{"compound": "As4Ba2Fe2O11", "space_group": "I4/mcm", "method": "r2SCAN+U", "bulk modulus [GPa]": 65}
{"compound": "Hf2OZr", "space_group": "P63/mmc", "method": "r2SCAN meta-GGA", "bulk modulus [GPa]": 144}
{"compound": "O3Ti2", "space_group": "C2/c", "method": "r2SCAN+U", "bulk modulus [GPa]": 181, "experimental value": "O3Ti2 (R-3c): bulk modulus = 206 GPa (powder, synchrotron X-ray diffraction in a diamond anvil cell)"}
{"compound": "Ga2O7Ti2", "space_group": "P-1", "method": "r2SCAN meta-GGA", "bulk modulus [GPa]": 208}
{"compound": "Au2S2Sr", "space_group": "I41/amd", "method": "r2SCAN meta-GGA", "bulk modulus [GPa]": 42}
{"compound": "Cu2SnTe3", "space_group": "Imm2", "method": "r2SCAN meta-GGA", "bulk modulus [GPa]": 51}
{"compound": "Cd4OS3", "space_group": "Pmn21", "method": "r2SCAN meta-GGA", "bulk modulus [GPa]": 69}
{"compound": "CaCd2Sb2", "space_group": "P-3m1", "method": "r2SCAN meta-GGA", "bulk modulus [GPa]": 44}
{"compound": "GeSeY2", "space_group": "R-3m", "method": "r2SCAN meta-GGA", "bulk modulus [GPa]": 70}
{"compound": "NZn3Zr3", "space_group": "Fd-3m", "method": "r2SCAN meta-GGA", "bulk modulus [GPa]": 139}
{"compound": "InMn2Ti3", "space_group": "P4/mmm", "method": "r2SCAN meta-GGA", "bulk modulus [GPa]": 153}
{"compound": "NaNb3O8", "space_group": "Pmmn", "method": "r2SCAN meta-GGA", "bulk modulus [GPa]": 68}
{"compound": "PrSn2", "space_group": "Cmmm", "method": "r2SCAN meta-GGA", "bulk modulus [GPa]": 55}
{"compound": "PmSe", "space_group": "P63/mmc", "method": "r2SCAN+rVV10", "bulk modulus [GPa]": 80}
{"compound": "Ta4TiW3", "space_group": "R3m", "method": "r2SCAN meta-GGA", "bulk modulus [GPa]": 227}
{"compound": "AlMnPt", "space_group": "P63/mmc", "method": "r2SCAN meta-GGA", "bulk modulus [GPa]": 153}
{"compound": "SSc2Se", "space_group": "R-3m", "method": "r2SCAN meta-GGA", "bulk modulus [GPa]": 96}
{"compound": "Mg4Se5Zn", "space_group": "P21", "method": "r2SCAN+rVV10", "bulk modulus [GPa]": 54}
{"compound": "Co3GaGe2", "space_group": "P6/mmm", "method": "r2SCAN meta-GGA", "bulk modulus [GPa]": 145}
{"compound": "As2Pt2Sr", "space_group": "P21/c", "method": "r2SCAN meta-GGA", "bulk modulus [GPa]": 104}
{"compound": "ClFe2O4P", "space_group": "C2/c", "method": "r2SCAN+U", "bulk modulus [GPa]": 94}
{"compound": "BaMg2P2", "space_group": "P-3m1", "method": "r2SCAN meta-GGA", "bulk modulus [GPa]": 55}
{"compound": "AlCo3Lu2", "space_group": "R-3m", "method": "r2SCAN meta-GGA", "bulk modulus [GPa]": 109}
{"compound": "Si5Te6", "space_group": "R-3m", "method": "r2SCAN+D4", "bulk modulus [GPa]": 40}